Calculated properties

monoclinic Sr$_{2}$Mn$_{2}$Si$_{2}$C (C2/m, #12) | r²SCAN (remark: metallic, and in good metals electrons carry most of the heat) | B/G ratio 1.21 | longitudinal elastic wave velocity (v$_{l}$) 5.56 km/s | shear wave velocity 3.48 km/s | average sound velocity 3.84 km/s | Debye temperature θ$_{D}$ 426 K | minimum lattice thermal conductivity 0.97 W/(m·K)
cubic ZrCu$_{4}$Ag (F$\bar{4}$3m, #216) | r²SCAN | interband imaginary permittivity ε″ at 0.5 eV 39 | interband imaginary permittivity ε″ at 0.75 eV 60 | interband imaginary permittivity ε″ at 1 eV 42 | interband imaginary permittivity ε″ at 1.25 eV 35 | interband imaginary permittivity ε″ at 1.5 eV 35 | interband imaginary permittivity ε″ at 2 eV 24
tetragonal BaNd$_{2}$CoS$_{5}$ (I4/mcm, #140) | r²SCAN | G-modulus 37.1 GPa | Young's modulus 94.1 GPa | negative ratio of transverse to axial strain 0.27 | crystallographic density D$_{x}$ 5.10 g cm⁻³ | hydrostatic bulk modulus 67.1 GPa | A$_{U}$ 0.07
triclinic C$_{6}$H$_{20}$CuN$_{10}$ (P$\bar{1}$, #2) | r²SCAN+rVV10 | atomic volume 8.0 Å³/atom; vs expt.: volume = 8.60 Å³/atom (296 K, diffraction)
InGeMoO6 (P42nm) | r²SCAN+U | mean local plus induced spin moment per Mo atom 1 μB
monoclinic ScTaS$_{4}$ (P2/m, #10) | r²SCAN+rVV10 | G-modulus 28.3 GPa | Young's modulus 68.5 GPa | negative ratio of transverse to axial strain 0.21 | crystallographic density D$_{x}$ 4.63 g cm⁻³ | hydrostatic bulk modulus 31.1 GPa | A$_{U}$ 4.2
C12H8Cl2FeN4 (P21/c) | r²SCAN+rVV10 | stiffness matrix element C$_{11}$ 34.4 GPa | stiffness matrix element C$_{12}$ 7.4 GPa | stiffness matrix element C$_{13}$ 4.8 GPa | stiffness matrix element C$_{22}$ 48.9 GPa | stiffness matrix element C$_{23}$ 13.4 GPa | stiffness matrix element C$_{33}$ 25.0 GPa
tetragonal Ca$_{2}$AgAu$_{3}$Al$_{4}$ (P$\bar{4}$m2, #115) | r²SCAN | interband imaginary permittivity ε″ at 3 eV 5.8 | interband imaginary permittivity ε″ at 5 eV 5.7
monoclinic CsAgBe$_{2}$Cl$_{6}$ (C2/c, #15) | r²SCAN+rVV10 | EFG V$_{zz}$ (Be) 0.96 ×10²¹ V/m² | quadrupole asymmetry parameter for beryllium 0.29 | absolute value of the nuclear quadrupole coupling constant of beryllium 1.23 MHz | highest ν$_{NQR}$(Be) 0.622 MHz
tetragonal CoAg$_{2}$Zn$_{5}$ (I4/mmm, #139) | r²SCAN | average Bader volume of Co 13.3 Å³ | average Bader volume of Ag 17.3 Å³ | average Bader volume of Zn 13.1 Å³
tetragonal Fe$_{5}$NiSi$_{2}$ (P$\bar{4}$m2, #115) | r²SCAN | Fe-3d N(E$_{F}$) per eV per Fe atom 0.70 | Ni-3d N(E$_{F}$) per eV per Ni atom 0.41 | Si-3p N(E$_{F}$) per eV per Si atom 0.20
tetragonal Ba$_{2}$Au$_{4}$Zn$_{3}$Ge (P$\bar{4}$m2, #115) | r²SCAN | hyperbolic window width 0.00 eV | average interband contribution to Im(ε) in the 800–2500 nm range 45
tetragonal HfVSi (P4/nmm, #129) | r²SCAN | average interband contribution to Im(ε) in the 800–2500 nm range 33
tetragonal BaAuZnGa$_{2}$ (I$\bar{4}$m2, #119) | r²SCAN | interband imaginary permittivity ε″ at 0.5 eV 66 | interband imaginary permittivity ε″ at 0.75 eV 33 | interband imaginary permittivity ε″ at 1 eV 23 | interband imaginary permittivity ε″ at 1.25 eV 21 | interband imaginary permittivity ε″ at 1.5 eV 20 | interband imaginary permittivity ε″ at 2 eV 20
cubic HfNiPdGa (F$\bar{4}$3m, #216) | r²SCAN | stiffness matrix element C$_{11}$ 189 GPa | stiffness matrix element C$_{12}$ 161 GPa | stiffness matrix element C$_{44}$ 19.1 GPa
tetragonal SrScCu$_{2}$ (P4/mmm, #123) | r²SCAN | EFG V$_{zz}$ (Sr) -8.11 ×10²¹ V/m² | quadrupole asymmetry parameter for strontium 0.00 | absolute value of the nuclear quadrupole coupling constant of strontium 59.8 MHz | highest ν$_{NQR}$(Sr) 9.97 MHz | EFG V$_{zz}$ (Sc) 3.14 ×10²¹ V/m² | quadrupole asymmetry parameter for scandium 0.00